| formula | space group | method | result | measured |
|---|---|---|---|---|
| PdLi₂H₆ | Fm3̄m, cubic | hybrid DFT (HSE06) | calculated smallest direct gap 4.82 eV | - |
| Li₄TeI₂ | P3̄m1, trigonal | hybrid DFT (HSE06) | calculated smallest direct gap 4.50 eV | - |
| Th₂COSe | P6₃mc, hexagonal | hybrid DFT (HSE06) | calculated smallest direct gap 2.18 eV | - |
| Bi₅Mg₆Ba₃Sb | P31m, trigonal | hybrid DFT (HSE06) | calculated smallest direct gap 1.25 eV; theoretical density 5.64 g/cm3; signed distance to the hull of all other phases (positive above) 1 meV/atom | - |
| Pb₂GeClF₅ | Cm, monoclinic | HSE06+D3 | calculated smallest direct gap 4.66 eV; theoretical density 6.78 g/cm3; signed distance to the hull of all other phases (positive above) 52 meV/atom | - |
| CaZnF4 | I41/a | hybrid DFT (HSE06) | calculated smallest direct gap 7.75 eV | - |
| PbSiO4 | Cmcm | r2SCAN+rVV10 | calculated smallest direct gap 1.04 eV | - |
| orthorhombic beryllium silicon nitride | Pna2₁, orthorhombic | hybrid DFT (HSE06) | calculated smallest direct gap 6.66 eV; theoretical density 3.26 g/cm3; signed distance to the hull of all other phases (positive above) -141 meV/atom | density = 3.24 g/cm³ (298 K, X-ray) |
| ZnCa₂N₂ | I4/mmm, tetragonal | r2SCAN+rVV10 | calculated smallest direct gap 1.34 eV | smallest direct gap = 1.9 eV (crystalline ZnCa2N2, powder) |
| scheelite-type potassium pertechnetate | - | hybrid DFT (HSE06) | calculated smallest direct gap 4.76 eV | - |
| RuBaO₅ | R32, rhombohedral | hybrid DFT (HSE06) | calculated smallest direct gap 2.20 eV | - |
| PdP₂H₂ | P2₁/c, monoclinic | hybrid DFT (HSE06) | calculated smallest direct gap 2.18 eV | - |
| HgICl | Pmmn, orthorhombic | hybrid DFT (HSE06) | calculated smallest direct gap 1.83 eV | - |
| Sc₂Ra₂O₅ | Ima2, orthorhombic | hybrid DFT (HSE06) | calculated smallest direct gap 3.60 eV | - |
| Mg₂GeSe₄ | I4̄, tetragonal | HSE06+D3 | calculated smallest direct gap 2.71 eV; theoretical density 4.19 g/cm3; signed distance to the hull of all other phases (positive above) 87 meV/atom | Mg2GeSe4 (orthorhombic, Pnma): band gap = 2.02 eV (single crystal) |
| TaK₃S₄ | Pnma, orthorhombic | hybrid DFT (HSE06) | calculated smallest direct gap 3.73 eV | - |
| PbYF7 | P21 | hybrid DFT (HSE06) | calculated smallest direct gap 5.16 eV | - |
| calcium amide | I4₁/amd, tetragonal | hybrid DFT (HSE06) | calculated smallest direct gap 4.38 eV | - |
| NaKS | Pnma, orthorhombic | hybrid DFT (HSE06) | calculated smallest direct gap 3.70 eV | - |
| nitratine (sodium nitrate) | - | hybrid DFT (HSE06) | calculated smallest direct gap 5.46 eV | - |
| YLiS₂ | P3̄m1, trigonal | r2SCAN+rVV10 | calculated smallest direct gap 2.90 eV | - |
| grossular (Al₂Ca₃Si₃O₁₂) | - | HSE06+D3 | calculated smallest direct gap 7.26 eV; theoretical density 3.69 g/cm3 | density = 3.594 g/cm³ (grossularite, printed as specific gravity) |
| Na₁₃C₆H₆Cl₁₃ | Cccm, orthorhombic | DFT (r2SCAN) | calculated smallest direct gap 3.75 eV | - |
| lithium aluminum nitride | Ia3̄, cubic | hybrid DFT (HSE06) | calculated smallest direct gap 4.15 eV | band gap = 4.4 eV (cubic) |
| TaAlHg₂O₆ | R3̄, rhombohedral | hybrid DFT (HSE06) | calculated smallest direct gap 2.62 eV | - |
| BaTeI | C2/m | hybrid DFT (HSE06) | calculated smallest direct gap 1.08 eV | - |
| AgBaSeF | Cmme, orthorhombic | hybrid DFT (HSE06) | calculated smallest direct gap 3.01 eV | - |
| WScO₄F | C2/c, monoclinic | DFT (r2SCAN) | calculated smallest direct gap 4.92 eV | - |
| HfZnF₆ | R3̄, rhombohedral | hybrid DFT (HSE06) | calculated smallest direct gap 9.16 eV | - |
| olivine-type beryllium aluminum oxide | - | DFT (r2SCAN) | calculated smallest direct gap 7.35 eV | band gap = 9.0 eV (chrysoberyl, single crystal) |
| La₂GeI₂ | P3m1, trigonal | r2SCAN+rVV10 | calculated smallest direct gap 0.64 eV | - |
| AcKTe₂ | R3̄m, rhombohedral | hybrid DFT (HSE06) | calculated smallest direct gap 2.98 eV | - |